{"formula": "Mo3O3N", "sg": "P63/m, No. 176", "xc": "GGA-PBEsol", "bulk modulus [GPa]": 189}
{"formula": "FeGaRh2O6", "sg": "Pc, No. 7", "xc": "r²SCAN+U", "bulk modulus [GPa]": 235}
{"formula": "LiFe2GaRh2O8", "sg": "P212121, No. 19", "xc": "r²SCAN+U", "bulk modulus [GPa]": 185}
{"formula": "HfZr2TiPt4", "sg": "P1, No. 1", "xc": "r²SCAN", "bulk modulus [GPa]": 181}
{"formula": "Ag2CrF6", "sg": "P321, No. 150", "xc": "r²SCAN", "bulk modulus [GPa]": 57}
{"formula": "Ag2ZnIn2S5", "sg": "Cm", "xc": "r²SCAN", "bulk modulus [GPa]": 62}
{"formula": "B20 manganese silicide", "measured": "bulk modulus = 164 GPa", "xc": "GGA-PBEsol", "bulk modulus [GPa]": 215}
{"formula": "ZrV3O8", "sg": "Pc", "xc": "r²SCAN+U", "bulk modulus [GPa]": 208}
{"formula": "yttrium orthoniobate", "sg": "P2/c, No. 13", "xc": "r²SCAN", "bulk modulus [GPa]": 162}
{"formula": "Au4InGa3O8", "sg": "P63/mmc", "xc": "r²SCAN", "bulk modulus [GPa]": 166}
{"formula": "DyThNi3P3O", "sg": "P4/nmm, No. 129", "xc": "r²SCAN", "bulk modulus [GPa]": 164}
{"formula": "La3IrBe3B2", "sg": "P-62m", "xc": "r²SCAN", "bulk modulus [GPa]": 89}